Computed values

In the lab, C4H6N4O4 (R-3) at ambient pressure shows a volume of 9.41 Å³/atom (293 K, diffraction). When C4H6N4O4 (R-3) (at 6 GPa) is calculated with PBEsol+D3, the volume is 7.3 Å³/atom.

When Ti2Pt3 (Cmcm) (+1.6% [001] uniaxial strain) is calculated with DFT (r2SCAN), the volume is 15.7 Å³/atom.

When Al7P6Sb (Cm) is calculated with MS2, the volume is 21.5 Å³/atom.

When Hf (P63/mmc) is measured, the volume is 22.35 Å³/atom (diffraction). We ran DFT (r2SCAN) on bcc hafnium and found that its volume is 22.2 Å³/atom.

When WNb3Se8 (P-6m2) is calculated with rev-vdW-DF2, the volume is 21.7 Å³/atom.

When Pt5Pd2Zn (I4/mmm) is calculated with PET-OMAD-S (machine-learned potential), the volume is 14.6 Å³/atom.

We ran DFT (r2SCAN) on Zr3SiN (Cmcm) and found that its volume is 16.6 Å³/atom.

We ran hybrid DFT (HSE06) on Pb2ZnWO6 (lead zinc tungstate) (I4/m) (at 12 GPa) and found that its volume is 12.0 Å³/atom.

We ran hybrid DFT (HSE06) on La8Sb3As2S3 (C2/m) (+1% uniaxial strain along [001]) and found that its volume is 30.2 Å³/atom.

We ran OFR2 on ZrIr7 (Fm-3m) and found that its volume is 14.7 Å³/atom.

We ran HSE12s on Ti2Cu3Al (Cmmm) (remark: doubtful: it relaxed to a cell whose proportions differ from the given one's by over 8%) and found that its volume is 14.3 Å³/atom.

We ran DFT (r2SCAN) on Ti2Pb (Cmcm) and found that its volume is 19.1 Å³/atom.

We ran DFT (PBEsol) on TiW2Mo4Al (R3m) (+2% [0001] uniaxial strain) and found that its volume is 15.4 Å³/atom.

When UPdGa (P-62m) is calculated with SevenNet-0 (machine-learned potential), the volume is 19.5 Å³/atom.

We ran DFT (PBEsol) on NbWMo (C2/m) (at 4 GPa) and found that its volume is 15.9 Å³/atom.

When Ga2Al2NAs3 (P3m1) is calculated with MACE-MPA-0 (machine-learned potential), the volume is 20.0 Å³/atom.

We ran MACE-MPA-0 (machine-learned potential) on Hf5Fe4Al (P4/mmm) and found that its volume is 16.1 Å³/atom.

When Ti2WAl2 (C2/m) (at 10 GPa) is calculated with HSEsol, the volume is 14.7 Å³/atom.

We ran PET-OMat-S (machine-learned potential) on VFe2Pd6 (Fmmm) (-1% [001] uniaxial strain) and found that its volume is 14.4 Å³/atom.

When Ru3Ir4Co (Amm2) (+3% [100] uniaxial strain) is calculated with MACE-MPA-0 (machine-learned potential), the volume is 14.1 Å³/atom.

When TiNbC (P-3m1) (P-3m1 chemical order, 12% hetero-pairs) is calculated with PET-OMat-S (machine-learned potential), the volume is 13.8 Å³/atom.

When Co3Si (P63/mmc) (+3% [0001] uniaxial strain) is calculated with PET-OMAD-S (machine-learned potential), the volume is 10.2 Å³/atom.

We ran DFT (PBEsol) on VFeCoGa (F-43m) (+0.8% [001] uniaxial strain) and found that its volume is 11.4 Å³/atom.

We ran r2SCAN+rVV10 on TlCrO2Cl2 (Pmm2) (AFM, alternating (100) planes) and found that its volume is 18.1 Å³/atom.